AgCd [Pm-3m] by rev-vdW-DF2 -> calculated band-gap energy 0.0 eV; vs experiment: band gap 0 eV (metallic, no gap)
graphite (carbon) [P6_3/mmc] by non-SCC DFTB+LJ (tight binding) -> calculated band-gap energy 0.0 eV; vs experiment: band gap 0.0 eV (graphite, 0 K)
Mg2PbN2 [P-3m1] by PBEsol -> calculated band-gap energy 0.0 eV
ordered Ga0.5Al0.5N [R-3m], uniaxial strain ε = +0.8% along [0001] by PBE -> calculated band-gap energy 2.0 eV
wurtzite boron phosphide, (11-20) plane strained biaxially by +1.6% by PBE0@PBE -> calculated band-gap energy 2.3 eV; vs experiment: unstrained BP (adamantine, F-43m): band gap 2.0 eV (300 K)
zinc-blende beryllium selenide [F-43m], P = 20 GPa by GW (G0W0@PBE) -> calculated band-gap energy 3.3 eV; vs experiment: BeSe (F-43m) at ambient pressure: band gap 4.2 eV
rock-salt sodium bromide, P = 4 GPa by HSE06@PBE -> calculated band-gap energy 5.8 eV; vs experiment: NaBr (Fm-3m) at ambient pressure: band gap 7.1 eV
MgAgAs-type NiLuSb by HSE06 -> calculated band-gap energy 0.4 eV
ScInGaN3 [P3m1], +2.25% biaxial strain in the (0001) plane, other dimensions held by r²SCAN -> calculated band-gap energy 1.8 eV
Zn2CdS3 [P3m1] by AM05 -> calculated band-gap energy 1.6 eV
RuIr [R-3m] by PBEsol -> calculated band-gap energy 0.0 eV
rhombohedral sodium azide by r²SCAN -> calculated band-gap energy 4.4 eV
TiP-type zirconium monoarsenide, P = 4 GPa by PBEsol -> calculated band-gap energy 0.0 eV; vs experiment: ZrAs (P63/mmc) at ambient pressure: band gap 0 eV (metallic, no gap)
B1 potassium bromide by LDA -> calculated band-gap energy 4.1 eV; vs experiment: band gap 7.3 eV (threshold of recombination-luminescence excitation)
CsCl-type YMg, uniaxial strain ε = +1.6% along [110] by PBE -> calculated band-gap energy 0.0 eV
2H-silver cobalt oxide by PBE -> calculated band-gap energy 0.2 eV
cubic strontium fluoride [Fm-3m], P = 6 GPa by HSE06@PBE -> calculated band-gap energy 9.5 eV
ilmenite magnesium metatitanate by GW (G0W0@PBEsol) -> calculated band-gap energy 5.8 eV; vs experiment: band gap 3.7 eV (298 K)
ordered Mg0.5Zn0.5Se [Cm] by HSE06@PBE -> calculated band-gap energy 2.8 eV
AlMoWTa [F-43m] by PBEsol -> calculated band-gap energy 0.0 eV
Be2SeS [P-4m2], 4 + 4 superlattice by r²SCAN -> calculated band-gap energy 2.9 eV
AlIn2P2As [I-4m2] by LDA -> calculated band-gap energy 0.9 eV
antifluorite lithia, (001) plane strained biaxially by -1% by HSE06 -> calculated band-gap energy 6.7 eV; vs experiment: unstrained Li2O (Fm-3m): optical gap 6.6 eV (optical absorption)
GaIn2N3 [P-3m1] by HSE06 -> calculated band-gap energy 1.2 eV